First-principles data

Within SG4, potassium azide (space group #166) (remark: without LO-TO splitting) is found to have a highest optical phonon frequency at Γ of 2213 cm-1. Measurements on KN3 (I4/mcm) find a highest zone-centre phonon of 2002 cm⁻¹ (infrared). ordered InAs0.25P0.25Sb0.5 (space group #82) (under uniaxial strain of +2% in the [001] direction) was studied in SOGGA (remark: without LO-TO splitting), where its highest optical phonon frequency at Γ equals 302 cm-1.